We ran GGA-PBEsol on a sheet of HfTiSe2Te2 (+1.5% uniaxial strain along a shortest lattice vector) (remark: doubtful) and found that its average DOS within approximately ±0.2 eV of the Fermi level is 0.279 states/eV per atom.
We ran PET-OMat-S (machine-learned potential) on wurtzite InSb (+2.4% [11-20] uniaxial strain) (remark: without LO-TO splitting) and found that its highest phonon wavenumber at q = 0 (without LO–TO splitting) is 162 cm-1. Experimentally, unstrained InSb (F-43m) has a highest zone-centre phonon of 184.8 cm⁻¹.
When Ni2ZrSb (space group P63/mmc, No. 194) is calculated with SevenNet-0 (machine-learned potential) (remark: without LO-TO splitting), the highest phonon wavenumber at q = 0 (without LO–TO splitting) is 173 cm-1.
When ordered Hf0.5Ti0.5VN2 (space group P2/m, No. 10) is calculated with SCAN (remark: doubtful: it includes the strain energy of another functional's geometry), the ΔH_f is -1.55 eV per atom.
When ZrHf2O6 (space group P-3m1, No. 164) is calculated with PBE0@PBE, the calculated band gap is 6.20 eV.
We ran MACE-MPA-0 (machine-learned potential) on LaThRu6B4 (space group P6/mmm) (-1% biaxial strain in the (10-10) plane) and found that its volume is 13.8 Å3/atom.
We ran GGA-PBEsol on ordered W0.75Mo0.25O3 (space group Pmm2, No. 25) and found that its ΔH_f is -2.14 eV per atom.
We ran LAK on Ni3GeS4O (space group P-6m2, No. 187) (remark: doubtful: it includes the strain energy of another functional's geometry) and found that its ΔH_f is -0.35 eV per atom.
We ran MACE-MPA-0 (machine-learned potential) on TaZrHf2O8 (space group C222, No. 21) and found that its volume is 14.0 Å3/atom.
When MoVSeTe3 (space group P3m1, No. 156) (lattice fixed to that of WMoSeTe3) is calculated with rev-vdW-DF2, the max. atomic spin moment m_s is 0.823 μB.
We ran GGA-PBEsol on a sheet of PtSnSe4 (both in-plane lattice constants changed by +1%) and found that its strain energy is 2.104 meV atom⁻¹ and its mean in-plane stress (σ_xx + σ_yy)/2 (negative in compression) is 0.842 N/m.
We ran PET-MAD-S 1.6 (machine-learned potential) on ordered In0.25Ga0.25Al0.5Sb (space group P1, No. 1) (P1 ordering, 50% unlike pairs) and found that its volume is 30.6 Å3/atom.